Formula; Space group; Case; expt.; Functional; Result
VMoO5; Ama2; -; VMoO5 (P4/n): ordered moment 0.41 μB (for V, 2 K, neutron powder diffraction); r²SCAN; "maximum magnetic moment on an individual atom 0.61 Bohr magnetons; spontaneous magnetization 0.00 T; energy of the lowest non-ferromagnetic order relative to the ferromagnetic state -19 meV per magnetic atom"
Be3ZrN3; P-6m2; -; -; r²SCAN; atomic volume 8.4 Å^3/atom
sodium gallate (NaGaO2); I-42d; -; -; HSE; theoretical band gap 4.53 eV
elpasolite CLYC; Fm-3m; -; -; r²SCAN; E_f -2.46 eV per atom
KSbSe2; Cc; -; -; r²SCAN; net magnetic moment μ 0.00 μB/atom
SnO2; P-3m1; -; SnO2 (tetragonal, P42/mnm): formation enthalpy -1.9956 eV/atom (298 K); r2SCAN+rVV10; E_f -1.71 eV per atom
RbClO4; Cmcm; -; RbClO4 (Pnma): density 3.04 g/cm³ (298 K); r²SCAN; "crystallographic density Dx 3.01 g cm⁻³; ΔE vs. competing phases 47 meV per atom; cohesive energy Ec 2.92 eV per atom"
LuMgCu; P-62m; treated as non-magnetic; -; r²SCAN; atomic volume 20.1 Å^3/atom